* 2H-InAs, +3% strain along [0001], no Poisson relaxation: PBE0 calculated E_g (direct) 0.854 eV [observed: InAs (wurtzite, P63mc): band gap 0.48 eV (nanostructure, 10 K, polarized photocurrent spectroscopy)]
* Al4Mn2Sc [I4/mmm]: MACE-MPA-0 (machine-learned potential) ΔH_f -0.3 eV atom⁻¹
* cubic perovskite PbCsBr3: QSGW calculated E_g (direct) 3.351 eV
* Pb2TeSe [P4/mmm]: PET-MAD-S 1.6 (machine-learned potential) average volume per atom 29 Å3/atom
* Hg4CdMgS6 [Cm], uniaxial strain ε = +1.6% along [100]: PET-OMat-S (machine-learned potential) average volume per atom 26 Å3/atom
* TiGeO4 [I-4], (001)-plane biaxial strain: +0.75%: PBEsol (remark: doubtful) hole conductivity effective mass (directional harmonic mean) 3.115 m_0
* corundum-type Nb2Mg4O9: PBEsol calculated E_g (direct) 3.696 eV
* AlMg2SbN4 [Pmn2_1], uniaxial strain ε = -0.75% along [001]: r²SCAN hole conductivity effective mass (directional harmonic mean) 1.454 m_0, E_strained − E_unstrained 0.510 meV per atom, uniaxial stress σ (positive in tension) -1.600 GPa
* C22H19NOSe [P1]: r²SCAN+D3(BJ) a-axis length 6.869 Å, unit-cell parameter b 7.769 Å, lattice constant c 9.129 Å, theoretical density 1.483 g/cm3, avg. NN distance r_NN 1.139 Å, shortest bond length from O to its first coordination sphere 1.225 Å [observed: a = 6.916, b = 7.839, c = 9.235 Å (single crystal, 100 K, single-crystal X-ray diffraction, on the paper's own axes)]
* Ta2Mo5 [R-3m], -1% biaxial strain in the (10-10) plane: PBEsol average volume per atom 16 Å3/atom
* ZnCuAgSiS4 [I-4]: PET-OMAD-S+D3(BJ) (machine-learned potential) average volume per atom 18 Å3/atom
* C20H28F2O4 [P21/c]: r²SCAN+D3(BJ) average volume per atom 8 Å3/atom
* Hf2B3C [Imm2], uniaxial strain ε = -3% along [010]: HSE06 D(E) averaged from about 0.2 eV below to about 0.2 eV above E_F 0.235 states/eV per atom
* h-BN [P6_3/mmc], (0001)-plane biaxial strain: -1.5%: r²SCAN+rVV10 (0001) out-of-plane strain -0.322 %
* AgScS2 [P3m1]: HSE06 second-order elastic constant C33 120.0 GPa, second-order elastic constant C44 13.92 GPa, Poisson's ratio (Voigt–Reuss–Hill average) 0.351, isotropic aggregate V_P 4.883 km/s, isotropic aggregate V_S 2.339 km/s, Θ_D (elastic) 283.8 K
* AlAs [Cmcm]: PBEsol D(E) averaged from about 0.2 eV below to about 0.2 eV above E_F 0.409 states/eV per atom
* SnCu2SrSb2 [P-3m1]: r²SCAN a-axis length 4.473 Å, lattice constant c 8.600 Å, theoretical density 6.428 g/cm3, avg. NN distance r_NN 2.828 Å
* AlW7 [P4/mmm]: PET-OMat-S (machine-learned potential) (remark: without LO-TO splitting) top zone-centre optical mode 306 cm⁻¹
* Sn2PbTe3 [P-3m1]: HSEsol average volume per atom 32 Å3/atom
* Al4Ga2P3Sb3 [P-4m2], ε_biax = -3.6% in the (001) plane, all other strains zero: PBEsol (remark: doubtful: the gap is so narrow that the bands may be inverted) hole conductivity effective mass (directional harmonic mean) 0.207 m_0
* SnMoZrSe6 [P3m1]: r²SCAN+rVV10 average volume per atom 24 Å3/atom
* HgPbSe2 [I-42d]: HSE06 average volume per atom 35 Å3/atom
* Au3Li2Ce [P4/mmm]: PBEsol+SOC D(E) averaged from about 0.2 eV below to about 0.2 eV above E_F 1.065 states/eV per atom
* Mg3N2 [P-3m1]: vdW-DF3-opt1 calculated bandgap energy 1.8 eV [observed: Mg3N2 (Ia-3): band gap 2.8 eV]